cubic TiMoPt4 (#216) / DFT (PBEsol) / formation energy: -0.13 eV per atom
monoclinic Fe7Ni (#12) / DFT (PBE) / formation energy: 0.01 eV per atom
hexagonal Mo3SnSe8 (#187) / DFT (r2SCAN) (remark: doubtful: it includes the strain energy of another functional's geometry) / formation energy: -0.51 eV per atom
AuGaAl (F-43m) / SevenNet-l3i5 (machine-learned potential) / formation energy: -0.34 eV per atom
monoclinic YGaAl4N6 (#8) / rSCAN (remark: doubtful: it includes the strain energy of another functional's geometry) / formation energy: -1.36 eV per atom
tetragonal Sr3Hf2NbO9 (#123) / SevenNet-0 (machine-learned potential) / formation energy: -3.18 eV per atom
monoclinic Ba4Y2ScInSe10 (#8) / DFT (PBEsol) / formation energy: -1.78 eV per atom
rhombohedral Ga4Al3As7 (#160) / PET-MAD-S 1.6 (machine-learned potential) / formation energy: -0.52 eV per atom
orthorhombic Ge2ScSb3Se8 (#21) / PET-OMat-S (machine-learned potential) / formation energy: -0.38 eV per atom
Rh3FeO6 (Cmmm) / PBE+U / formation energy: -1.26 eV per atom
tetragonal Ni5Zn4Sn (#123) / revTPSS (remark: doubtful: it includes the strain energy of another functional's geometry) / formation energy: -0.22 eV per atom
cubic calcium monosilicide (CaSi) (#216) / MACE-MPA-0 (machine-learned potential) / formation energy: 0.69 eV per atom; vs experiment: CaSi (Cmcm): formation enthalpy = -99.21 kJ/mol, or -0.5141 eV/atom (powder, 298 K, Knudsen effusion mass spectrometry and microbalance)
cubic Pb2TiMoO6 (#225) / DFT (PBEsol) / formation energy: -2.11 eV per atom
YCuOTe (Pmm2) / SevenNet-0 (machine-learned potential) / formation energy: -1.45 eV per atom
LaTaO4 (Cmc21) / DFT (PBE) (remark: doubtful: it includes the strain energy of another functional's geometry) / formation energy: -3.25 eV per atom
monoclinic ordered ZnGe0.5Si0.5N2 (#7) / PET-MAD-S 1.6 (machine-learned potential) / formation energy: -0.68 eV per atom
HfSnGeSiO8 (P-1) / DFT (PBE) (remark: doubtful: it includes the strain energy of another functional's geometry) / formation energy: -2.16 eV per atom
tetragonal KYHf2O6 (#123) / DFT (r2SCAN) / formation energy: -3.53 eV per atom
ReTe2 (P63/mmc) / revPBE (remark: doubtful: it includes the strain energy of another functional's geometry) / formation energy: 0.19 eV per atom
tetragonal TiNb2N3 (#139) / PET-MAD-S 1.6 (machine-learned potential) / formation energy: -1.44 eV per atom
hexagonal ordered MgCl1.5Br0.5 (#187) / DFT (PBE) / formation energy: -1.62 eV per atom
hexagonal Hf3Co3GeSi2 (#189) / WC (remark: doubtful: it includes the strain energy of another functional's geometry) / formation energy: -0.77 eV per atom
orthorhombic MgZn2S2Se (#44) / DFT (PBEsol) / formation energy: -0.94 eV per atom
orthorhombic Fe2PtNi5 (#65) / MACE-MPA-0 (machine-learned potential) / formation energy: -0.12 eV per atom